Calculated properties

When CuZn2Si4BN8 (Pmn21) is calculated with HSE06, the cell volume per atom is 9.4 Å³ per atom.

When the (101) facet of TiB (Pnma) is calculated with r2SCAN, the γ_surf is 3.04 J/m2.

We ran r2SCAN on Ti4NbN5 (I4/mmm) and found that its cell volume per atom is 9.8 Å³ per atom.

When pyrochlore Sn2Nb2O7 is calculated with r2SCAN+rVV10, the formation enthalpy is -2.28 eV per atom.

We ran r2SCANh on Hf16Ti7IrO47F (Amm2) and found that its calculated electronic band gap is 2.22 eV.

We ran r2SCAN+rVV10 on shcherbinaite (V2O5) and found that its calculated smallest direct band-gap energy Eg,dir is 2.37 eV. In experiments on it, the smallest direct gap is 2.3 eV (powder, diffuse reflectance).

When the (111) facet of ordered K0.875Na0.125 (Fm-3m) is calculated with r2SCAN, the γ_surf is 0.12 J/m2.

We ran r2SCAN on RbSr2La2BiCu3O10 (P-1) and found that its cell volume per atom is 15.2 Å³ per atom.

When a Cu interstitial defect in Hg5In2Te8 (I-4m2) is calculated with r2SCAN+rVV10, the V(host + one Cu atom) − V(host) is 25.3 Å^3 and the Cu-induced change in net cell magnetic moment (one atom added) is 0.00 Bohr magnetons.

We ran r2SCAN+rVV10 on CuCl2 (Pnnm) and found that its modulus of elasticity in shear is 14 GPa and its Young's modulus E is 36 GPa.

We ran r2SCAN on Zn2As2O7 (C2/c) and found that its ρ is 4.79 g/cm3, its ΔE vs. competing phases is 1 meV atom⁻¹ and its cohesive energy Ec is 4.08 eV per atom.

When Al2Si2B2O5N2(PO4)(OH) (P1) is calculated with r2SCAN, the cell volume per atom is 11.4 Å³ per atom.

We ran r2SCAN on GdCo2AsN (Cmcm) (remark: the magnetic order is undecided) and found that its net magnetic moment μ is 0.00 μB per atom.

When ordered Ga0.25Al0.75N (I-42m) is calculated with r2SCAN, the calculated electronic band gap is 3.98 eV. In experiments on Ga0.25Al0.75N (alloy, P63mc), the band gap is 5.2 eV (film, doped, 295 K, photoluminescence).

When In7AsP6 (Cmc2_1) is calculated with r2SCAN+rVV10, the modulus of elasticity in shear is 33 GPa and the Young's modulus E is 84 GPa.

We ran r2SCAN on Sr5Ta6O20 (P-1) and found that its modulus of elasticity in shear is 69 GPa and its Young's modulus E is 174 GPa.